DFT results

rhombohedral Bi2GeS2Te2 [#160], isolated sheet, 2L
functional: r²SCAN+rVV10
remark: doubtful
E_vac − E_CBM: 5.31 eV

CMg2OSr, thin (11-20)-oriented layer, roughly 8 angstroms thick, using the ordered phase's crystallographic axes
functional: DFT (PBEsol)
work function: 2.94 eV

(010) monoclinic As6Ga5In surface [#8], 18.2 Å thin film
functional: DFT-LDA
ionization potential (IP): 4.91 eV

zabuyelite (dilithium carbonate) [#15], (001) surface plane, 11.5 Å thin film
functional: RPBE
calculated VBM–CBM gap: 4.89 eV
measured: bulk Li2CO3 (C2/c): optical gap 7.5 eV (roughly, between 7.1 and 7.6 eV by the onset's assumed shape, at 295 K, by reflection electron energy loss spectroscopy)

InSb [Cmcm], Cd substituting for In (next to 6 Sb), 1 in 12
functional: DFT (PBE)
ΔE_sub: 0.13 eV

(11-20) rhombohedral Ag6Au surface [#148], 3.8 Å thin film
functional: DFT (PBEsol)
work function: 4.53 eV

(11-20) trigonal ordered Cd0.5Hg0.5S surface [#156], 8.4 Å thin film
functional: PBE+D3(BJ)
specific surface energy: 0.45 J/m2

tetragonal C3HfNbTa [#107], neutral vacant Nb site, 30-atom supercell
functional: DFT (PBE)
average outward displacement of the defect's nearest neighbors: 0.063 Å
greatest distance moved by any host atom: 0.140 Å

zinc-blende SiGe [F-43m], (110) surface, 9.8 Å film, hydrogen-capped
functional: HSE06@PBE
calculated VBM–CBM gap: 1.68 eV
measured: Si0.5Ge0.5 (alloy, amorphous): optical gap 1.43 eV (film, hydrogenated a-Si,Ge:H, about 50 at.% Ge, magnetron sputtered, Tauc plot)

GaAlO3 [Cm]
functional: SevenNet-l3i5 (machine-learned potential)
enthalpy of formation: -2.42 eV/atom

(101) delta′-dititanium nitride surface, 11.2 Å thin film
functional: PW91
remark: doubtful: it includes the strain energy of another functional's geometry
specific surface energy: 2.60 J/m2

willemite-II trisilicon tetranitride, neutral vacant Si site, 28-atom supercell
functional: DFT-LDA
net spin magnetisation per cell: 4 Bohr magnetons
largest single-site spin moment (m_max): 0.601 Bohr magnetons

C15b Laves phase Cu4MgSn, neutral vacant Sn site, 24-atom supercell, referenced to the pure elements
functional: AM05
remark: doubtful: it includes the strain energy of another functional's geometry
E_f: 2.84 eV

(0001) trigonal CoIr2 surface [#164], 6.4 Å thin film
functional: DFT (PBEsol)
work function: 5.57 eV

orthorhombic zirconium boride (ZrB2) [#65]
functional: DFT (PBE)
DOS within ~0.4 eV of EF: 0.099 states/eV per atom
Drude plasma energy ħω_p averaged over directions: 4.404 eV
directionally averaged resistivity–mean free path product: 22.98 10⁻¹⁶ Ω m²

alpha-KHF2 [I4/mcm], O substituting for F, 1 in 16
functional: DFT (PBEsol)
calculated widest band gap in the vicinity of the Fermi level: 5.242 eV
calculated electronic gap between occupied and empty levels: 0.605 eV

trigonal Bi3GeSbTe7 [#156]
functional: rev-vdW-DF2
calculated widest band gap in the vicinity of the Fermi level: 0.320 eV
calculated electronic gap between occupied and empty levels: 0.320 eV

ScAgSn [P31m], In substituting for Sn (next to 6 Ag and 3 Sc), 1 in 9
functional: DFT (PBEsol)
DOS within ~0.4 eV of EF: 0.342 states/eV per atom

(010) h-Al2Ti surface, 12.2 Å thin film
functional: DFT (r2SCAN)
work function: 4.33 eV

monoclinic zinc hexafluorostannate (ZnSnF6) [#6], Hf substitutional on Sn, 1 of 4 replaced
functional: DFT (PBE)
remark: doubtful
ΔE_sub: -6.60 eV

cubic ordered Hf0.75Zr0.25N [#221], neutral vacant Zr site, 32-atom supercell, referenced to the pure elements
functional: DFT (PBE)
E_f: 2.28 eV

(11-20) rhombohedral RuTa surface [#166], 5.8 Å thin film
functional: DFT-LDA
DOS within ~0.2 eV of EF: 1.216 states/eV per atom

CoAuAl3 [P3m1], (11-20) surface, 8.2 Å film
functional: DFT-LDA
specific surface energy: 1.69 J/m2

(110) zinc blende gallium monoarsenide surface, 22.0 Å thin film
functional: AM05
calculated minimum vertical band gap: 0.801 eV
measured: bulk GaAs (cubic, F-43m): band gap 1.42 eV (direct)